First-principles data

Calculations on 2H-SnS2 [P-3m1] with HSE06 (remark: the highest of several in any direction) yield a LO phonon at Γ of 366 cm⁻¹.

As measured, La5Ge3 (P63/mcm) has a = 8.96, c = 6.8 Å (hexagonal). Calculations on hexagonal La₅Ge₃ [P6₃/mcm] with LAK yield a lattice constant a of 9.137 Å and a lattice constant c of 7.123 Å.

With revPBE+D3, we obtain for orthorhombic HgBa₂S₅ [Pnma] a formation energy of -1.3 eV per atom.

With r²SCANh, we obtain for lawsonite (CaAl₂Si₂O₇(OH)₂·H₂O) [Cmcm] a computed least direct gap of 7.05 eV.

Experiment gives WCl6 (R-3) a = 6.1, c = 16.71 Å (α). Calculations on alpha-WCl₆ with r²SCAN yield a lattice constant a of 6.255 Å and a lattice constant c of 17.117 Å.

As measured, VB2 (P6/mmm) has a formation enthalpy of -48.7 kcal/mol (298 K). Calculations on AlB2-type VB2 [P6/mmm] with r²SCAN yield a formation energy of -0.8 eV per atom.

As measured, SnBaO3 (Pm-3m) has a bulk modulus of 146 GPa (cubic, ceramic). With r²SCAN, we obtain for cubic SnBaO₃ [Pm-3m] a bulk modulus of 158 GPa.

As measured, RbH (Fm-3m) has an optical gap of 4.91 eV (at an unstated temperature, by optical transmission). With r²SCAN0, we obtain for NaCl-type RbH a computed band gap of 4.8 eV.

Measurements on InBr (Cmcm) find a = 4.46, b = 12.39, c = 4.73 Å (diffraction, on the paper's own axes). Calculations on orthorhombic InBr [Cmcm] with SCAN yield a lattice constant a of 4.542 Å, a lattice constant b of 12.482 Å and a lattice constant c of 4.590 Å.

In the lab, Ga3Rh (P42/mnm) shows a formation enthalpy of -179.6 kJ/mol (powder, high-temperature direct synthesis calorimetry). Calculations on tetragonal Ga₃Rh [P4₂/mnm] with PBEsol yield a formation energy of -0.4 eV per atom.

Calculations on orthorhombic AuCdCsS₂ [Cmme] (structure from r2SCAN with the rVV10 vdW correction) with HISS yield a computed least direct gap of 3.60 eV.

With r²SCAN+D3, we obtain for Sc5Ga3 [P63/mcm] a net magnetic moment of 0.0 μB per atom.